First-principles data

Compound & Symmetry & System & Theory & Remark & Volume [Å³/atom] & expt. \\
\hline
WMo2Hf3C3N3 & No. 157 & biaxial ε_∥ = -1%, (0001) plane & GGA-PBEsol & - & 10.8 & - \\
silicon diphosphate & No. 176 & biaxial ε_∥ = -1%, (0001) plane & GGA-PBEsol & - & 11.5 & unstrained SiP2O7 (P21/c): volume = 10.88 Å³/atom (diffraction) \\
gadolinium orthovanadate & No. 141 & - & PBE+U & - & 14.3 & volume = 13.86 Å³/atom (293 K, diffraction) \\
Ga2In2SSe3 & No. 160 & - & PBE+D3(BJ) & - & 25.9 & - \\
NbAgK2S4 & No. 70 & - & PET-MAD-S 1.6 (machine-learned potential) & - & 27.9 & volume = 27.62 Å³/atom (diffraction) \\
Pt2ZnCdF12 & No. 2 & biaxial ε_∥ = -1.5%, (001) plane & GGA-PBE & - & 14.0 & - \\
AlCuAuLi & No. 216 & - & PET-OMat-S (machine-learned potential) & - & 14.1 & - \\
Ba2TiHfO6 & Fm-3m & - & revPBE & - & 14.2 & - \\
Hf2SrBaO6 & No. 123 & - & LDA+U & - & 13.7 & - \\
Ga3Ta2 & No. 83 & - & r²SCAN & - & 16.1 & - \\
B2 HgLi & - & - & GGA-PBEsol & doubtful & 17.6 & volume = 17.76 Å³/atom (diffraction) \\
Heusler Co2MnGa & Fm-3m & +1.5% uniaxial strain along [110] & GGA-PBEsol & - & 11.2 & - \\